First-principles data

PET-OMAD-S (machine-learned potential) run on BP in P-6m2 finished: V/N = 10.3 Å^3/atom [observed: BP (F-43m): volume 11.68 Å³/atom (diffraction)]
PBEsol run on RuCd2Al in Pm finished: mean Ru-site bond distance (CN = 10) = 2.733 Å
PBEsol run on ordered Mg0.25Cd0.5Zn0.25O in Pm finished: polycrystalline transverse sound velocity = 2.158 km s⁻¹, Debye temperature derived from elastic moduli = 302.9 K
B3LYP run on Sc2Ge2Te5 in P-3m1, -3% uniaxial strain along [1-100] finished: calculated smallest direct gap = 1.461 eV
rVV10 run on ZrMoS4 in P2/m finished: electronic DOS in a window of about ±0.2 eV centered on the Fermi energy = 0.587 states/eV per atom, spin polarization near the Fermi level = 8.69 %, highest spin moment of any atom = 0.470 μ_B
PBEsol run on ordered Al0.5Ga1.5O3 in R3, -1.6% biaxial strain in the (10-10) plane finished: unit-cell edge length c = 13.13 Å, density = 5.964 g/cm³, average nearest-neighbor distance = 1.889 Å, distance from oxygen to the closest atom in its first coordination shell = 1.855 Å, distance from O to its farthest first-shell neighbor = 2.115 Å, lattice strain perpendicular to the (10-10) planes = 1.291 %
PBE run on ordered In0.5AlGa0.5O3 in R3, +3% biaxial strain in the (0001) plane, other dimensions held finished: average nearest-neighbor distance = 1.967 Å, distance from oxygen to the closest atom in its first coordination shell = 1.928 Å, distance from O to its farthest first-shell neighbor = 2.139 Å
SevenNet-l3i5 (machine-learned potential) run on ordered MgS0.4Se0.4Te0.2 in Imm2 finished: lowest optical-branch frequency at the BZ center (negative for an imaginary mode) = 50.87 cm-1
LDA run on Au2ZnSnSe4 in Ama2 finished: electronic DOS in a window of about ±0.4 eV centered on the Fermi energy = 0.384 states/eV per atom
SevenNet-l3i5 (machine-learned potential) run on NiAs-type MnSe in P63/mmc finished: lowest optical-branch frequency at the BZ center (negative for an imaginary mode) = 125.8 cm-1
r2SCAN run on ordered SnSe0.25S0.75 in Pm-3m (remark: doubtful: it includes the strain energy of another functional's geometry) finished: heat of formation = -0.38 eV/atom
PBE run on Fe3Co2Pt in P2/m, +1.5% biaxial strain in the (001) plane, other dimensions held finished: average nearest-neighbor distance = 2.471 Å, distance from platinum to the closest atom in its first coordination shell = 2.628 Å, distance from Pt to its farthest first-shell neighbor = 2.713 Å
PBEsol run on LaKO2 in P63/mmc (remark: doubtful) finished: directionally averaged hole effective mass (harmonic mean) = 1.436 m0
PW91 run on Hf2ZrMoSi4 in Pmmm (remark: doubtful: it includes the strain energy of another functional's geometry) finished: heat of formation = -0.33 eV/atom
PBEsol run on C54 TiSi2 in Fddd, +3% biaxial strain in the (001) plane, other dimensions held finished: average nearest-neighbor distance = 2.548 Å, distance from titanium to the closest atom in its first coordination shell = 2.558 Å, distance from Ti to its farthest first-shell neighbor = 2.825 Å
RPBE run on GaSb, sheet (remark: doubtful) finished: workfunction = 4.81 eV
HSE06 run on In4Al2P5As in Pmm2, on the lattice of Ga4Al2P5As finished: calculated E_g = 1.81 eV
r2SCAN run on NbSiC2 in P3m1, -1.2% uniaxial strain along [0001] finished: unit cell dimension a = 3.216 Å, unit-cell edge length c = 16.26 Å, density = 4.960 g/cm³, average nearest-neighbor distance = 1.953 Å, distance from carbon to the closest atom in its first coordination shell = 1.874 Å, distance from C to its farthest first-shell neighbor = 2.160 Å
PBE run on PbAl2HfO6 in R32 finished: heat of formation = -2.54 eV/atom
PBE+D3(BJ) run on RbAu in Pm-3m (remark: without LO-TO splitting) finished: highest optical phonon frequency at Γ = 75 cm-1
PBEsol run on Co6Pd in P-3m1, +1.5% biaxial strain in the (0001) plane, other dimensions held finished: average nearest-neighbor distance = 2.445 Å, distance from palladium to the closest atom in its first coordination shell = 2.557 Å, distance from Pd to its farthest first-shell neighbor = 2.647 Å
PBEsol run on PdHg2Zn in Pmm2 finished: density = 13.66 g/cm³, average nearest-neighbor distance = 2.768 Å, unit cell dimension a = 3.137 Å, b = 4.486 Å, unit-cell edge length c = 4.948 Å, mean Hg-site bond distance (CN = 12) = 2.930 Å
GFN1-xTB (tight binding) run on zinc-blende InN, -3% biaxial strain in the (001) plane, other dimensions held finished: lowest optical-branch frequency at the BZ center (negative for an imaginary mode) = 454.3 cm-1
PET-MAD-S 1.6 (machine-learned potential) run on HfWN in Cm finished: V/N = 13.4 Å^3/atom
PET-OMat-S (machine-learned potential) run on Ruddlesden-Popper Sr2TiO4, at 4 GPa finished: Voigt–Reuss–Hill shear modulus = 82.23 GPa, VRH-averaged elastic modulus E = 207.4 GPa, elastic constant C11 = 267.0 GPa, elastic constant C12 = 74.88 GPa, elastic constant C13 = 89.63 GPa, elastic constant C33 = 258.9 GPa
PBEsol run on HfSn3O8 in I-42m, at 7.5 GPa finished: electron band mass = 0.24 m0
PBEsol run on ordered W0.5Mo0.5S2, sheet, +1.5% biaxial strain in its plane finished: electron band mass = 0.36 m0
PBEsol run on ordered WS0.5Se1.5 in Pmn21, +1.8% shear strain between [100] and [010] (remark: doubtful: the k-points may have missed a band edge, or a crossing of bands) finished: calculated E_g = 0.96 eV
LDA run on orthorhombic ZnGeN2 in Pna21 finished: calculated E_g = 1.68 eV [observed: band gap 3.4 eV (vapor-liquid-solid grown, photoluminescence)]
PBEsol run on Fe3Ge2 in P-6m2 finished: heat of formation = -0.12 eV/atom
MACE-MPA-0 (machine-learned potential) run on ScTaCO in P-6m2 finished: V/N = 11.3 Å^3/atom
PBE run on InPS4 in I-4, -2% biaxial strain in the (001) plane finished: unit cell dimension a = 5.732 Å, unit-cell edge length c = 9.336 Å, density = 2.967 g/cm³, average nearest-neighbor distance = 2.136 Å, distance from sulfur to the closest atom in its first coordination shell = 2.059 Å, distance from S to its farthest first-shell neighbor = 2.059 Å [observed: unstrained InPS4 (I-4): a = 5.6, c = 9.02 Å (structure determination); unstrained InPS4 (tetragonal, I-4): density 3.177 g/cm³ (calculated from X-ray cell)]